Calculations on a Si substitutional on B (site 2 of 2) in B3Ca4LuO10 in Cm (1 in 6) with HSE06 hybrid DFT (remark: doubtful: the cell isn't fully relaxed) yield a calculated maximum bandgap in the neighbourhood of the Fermi energy of 3.951 eV, a calculated E_LUMO − E_HOMO of 1.746 eV, a total spin magnetic moment of the cell of 1 μB and a maximum local spin moment of 0.100 μB.
With r2SCANh, we obtain for Li2CuAsS4 in I-42m a calculated maximum bandgap in the neighbourhood of the Fermi energy of 1.917 eV and a calculated E_LUMO − E_HOMO of 1.917 eV.
Calculations on a neutral Sr vacancy in LiSr3TaO6 in R-3c (44-atom cell) with GGA-PBEsol yield a calculated maximum bandgap in the neighbourhood of the Fermi energy of 3.910 eV and a calculated E_LUMO − E_HOMO of 0.000 eV.
Calculations on a neutral O interstitial in FrLiWO4 in I-4 (28-atom cell) with r2SCAN meta-GGA yield a calculated maximum bandgap in the neighbourhood of the Fermi energy of 3.942 eV and a calculated E_LUMO − E_HOMO of 1.186 eV.
With HSE06 hybrid DFT, we obtain for an I substitutional on Cl (site 1 of 2) in Cl3HRb4 in Cmmm (1 in 12) a calculated maximum bandgap in the neighbourhood of the Fermi energy of 4.675 eV and a calculated E_LUMO − E_HOMO of 4.675 eV.
With HSE06 hybrid DFT, we obtain for a neutral Cd vacancy (site 1 of 4) in ordered CdS0.125Te0.875 in Amm2 (32-atom cell) (remark: doubtful: the run may have ended in a false, metastable or unconverged electronic or spin state) a calculated maximum bandgap in the neighbourhood of the Fermi energy of 1.431 eV and a calculated E_LUMO − E_HOMO of 0.000 eV.
Calculations on a neutral P vacancy (site 2 of 8) in ordered In0.375Ga0.125Al0.5P in Pm (32-atom cell) with DD-RSH-CAM yield a calculated maximum bandgap in the neighbourhood of the Fermi energy of 0.373 eV and a calculated E_LUMO − E_HOMO of 0.000 eV.
With PBEsol+D3(BJ), we obtain for AgGaMg2Te4 in I-42m a calculated maximum bandgap in the neighbourhood of the Fermi energy of 1.179 eV and a calculated E_LUMO − E_HOMO of 1.179 eV.
With HSE06 hybrid DFT, we obtain for a F substitutional on O (next to 3 Sc) in BaO4Sc2 in Cmcm (1 in 24) a calculated maximum bandgap in the neighbourhood of the Fermi energy of 3.933 eV and a calculated E_LUMO − E_HOMO of 0.000 eV.
With HSE12+SOC, we obtain for a neutral Se vacancy (site 2 of 3) in Pb7S3Se3Te in Cm (42-atom cell) a calculated maximum bandgap in the neighbourhood of the Fermi energy of 0.531 eV and a calculated E_LUMO − E_HOMO of 0.531 eV.
With r2SCAN meta-GGA, we obtain for a Si substitutional on Al (site 2 of 2) in ordered In0.25Al0.75As in Pmm2 (1 in 12) a calculated maximum bandgap in the neighbourhood of the Fermi energy of 1.413 eV and a calculated E_LUMO − E_HOMO of 0.000 eV.
With GGA-PBEsol, we obtain for BMgO3Rb in P213 a calculated maximum bandgap in the neighbourhood of the Fermi energy of 4.466 eV and a calculated E_LUMO − E_HOMO of 4.466 eV.
Calculations on a neutral Mo-on-W antisite (site 2 of 4) in ordered W0.8Mo0.2S1.4Se0.6 in Cm (30-atom cell) with HSE06 hybrid DFT yield a calculated maximum bandgap in the neighbourhood of the Fermi energy of 1.589 eV and a calculated E_LUMO − E_HOMO of 1.589 eV.
Calculations on tetragonal platinous sulfide with TPSS yield a calculated maximum bandgap in the neighbourhood of the Fermi energy of 0.565 eV and a calculated E_LUMO − E_HOMO of 0.565 eV. As measured, it has an optical gap of 0.8 eV (300 K, direct).
With HSE06 hybrid DFT, we obtain for a neutral Pb vacancy in PbTe2 in Pa-3 (24-atom cell) a calculated maximum bandgap in the neighbourhood of the Fermi energy of 0.631 eV and a calculated E_LUMO − E_HOMO of 0.000 eV.
With PBEsol+D3, we obtain for a neutral monovacancy (site 1 of 2) in elemental iodine (I) in P2/c (32-atom cell) a calculated maximum bandgap in the neighbourhood of the Fermi energy of 0.662 eV and a calculated E_LUMO − E_HOMO of 0.000 eV. As measured, undoped I2 (orthorhombic) has a band gap of 1.3 eV (approximate value).
With HSEsol, we obtain for a Sn substitutional on Pb (next to 3 Se) in CdPbSeTe in P1 (1 in 9) a calculated maximum bandgap in the neighbourhood of the Fermi energy of 0.745 eV and a calculated E_LUMO − E_HOMO of 0.745 eV.
With HSE06 hybrid DFT, we obtain for Ag substituting for Hg in HgGa2Se3Te in P1 (1 in 5) a calculated maximum bandgap in the neighbourhood of the Fermi energy of 1.267 eV, a calculated E_LUMO − E_HOMO of 0.146 eV, a total spin magnetic moment of the cell of 1 μB and a maximum local spin moment of 0.280 μB.
With r2SCAN meta-GGA, we obtain for Si substituting for C in BaCF in C2/m (1 in 8) a calculated maximum bandgap in the neighbourhood of the Fermi energy of 2.802 eV and a calculated E_LUMO − E_HOMO of 2.802 eV.
With HSE06+D3(BJ), we obtain for an As substitutional on Ti in 1T-titanium disulphide in P-3m1 (1 in 9) a calculated maximum bandgap in the neighbourhood of the Fermi energy of 0.673 eV and a calculated E_LUMO − E_HOMO of 0.000 eV. Experimentally, TiS2 (P-3m1) has a band gap of 0.3 eV (give or take 0.1, an indirect gap, at an unstated temperature, by angle-resolved photoemission, on a nearly stoichiometric sample).
With DFT-LDA, we obtain for an Ag substitutional on Si in wurtzite-stannite copper zinc silicon selenide (1 in 4) a calculated maximum bandgap in the neighbourhood of the Fermi energy of 0.549 eV and a calculated E_LUMO − E_HOMO of 0.000 eV. Measurements on undoped Cu2ZnSiSe4 (wurtz-stannite, Pmn21) find a band gap of 2.2 eV (indirect, E parallel to c, extrapolated to 0 K).
With B1WC, we obtain for neutral interstitial N in InN3Sc2 in Pmmm (24-atom cell) (remark: doubtful) a calculated maximum bandgap in the neighbourhood of the Fermi energy of 0.835 eV.
Calculations on a neutral O interstitial in Sr2ScNbO6 in C2/m (30-atom cell) with r2SCAN+rVV10 yield a calculated maximum bandgap in the neighbourhood of the Fermi energy of 3.473 eV and a calculated E_LUMO − E_HOMO of 3.473 eV.
With GW (G0W0@PBE), we obtain for a neutral S-on-Se antisite in MgPbSSe in P-6m2 (32-atom cell) a calculated maximum bandgap in the neighbourhood of the Fermi energy of 1.121 eV and a calculated E_LUMO − E_HOMO of 1.121 eV.
With HSEsol, we obtain for Sb2Se2Te in R-3m a calculated maximum bandgap in the neighbourhood of the Fermi energy of 0.673 eV and a calculated E_LUMO − E_HOMO of 0.673 eV.
With HSE06@PBE, we obtain for ditantalum pentoxide (Ta2O5) in Cmmm a calculated maximum bandgap in the neighbourhood of the Fermi energy of 3.977 eV and a calculated E_LUMO − E_HOMO of 3.977 eV. When Ta2O5 (phase not stated) is measured, the band gap is 4.0 eV.
Calculations on Sb substituting for P (site 2 of 3) in GaAlNP in Cm (1 in 9) with HSE06 hybrid DFT yield a calculated maximum bandgap in the neighbourhood of the Fermi energy of 0.363 eV and a calculated E_LUMO − E_HOMO of 0.363 eV.
Calculations on a P substitutional on Te in NiAs-type magnesium telluride in P63/mmc (1 in 24) with r2SCAN meta-GGA yield a calculated maximum bandgap in the neighbourhood of the Fermi energy of 1.436 eV and a calculated E_LUMO − E_HOMO of 0.000 eV. Experiment gives undoped MgTe (F-43m) a band gap of 3.67 eV (2 K).
Calculations on Bi substituting for Pb (site 4 of 4) in Pb4SnS3Se2 in Imm2 (1 in 12) with HSE06 hybrid DFT yield a calculated maximum bandgap in the neighbourhood of the Fermi energy of 0.458 eV and a calculated E_LUMO − E_HOMO of 0.000 eV.
With HSE06 hybrid DFT, we obtain for Ga5Al2N5P2 in P1 a calculated maximum bandgap in the neighbourhood of the Fermi energy of 0.955 eV and a calculated E_LUMO − E_HOMO of 0.955 eV.
With HSE06 hybrid DFT, we obtain for a neutral C vacancy (site 3 of 4) in C3Si2Zr in Pmm2 (48-atom cell) a calculated maximum bandgap in the neighbourhood of the Fermi energy of 0.630 eV and a calculated E_LUMO − E_HOMO of 0.630 eV.
Calculations on double perovskite GeLa2MgO6 with HSE06 hybrid DFT yield a calculated maximum bandgap in the neighbourhood of the Fermi energy of 5.995 eV and a calculated E_LUMO − E_HOMO of 5.995 eV.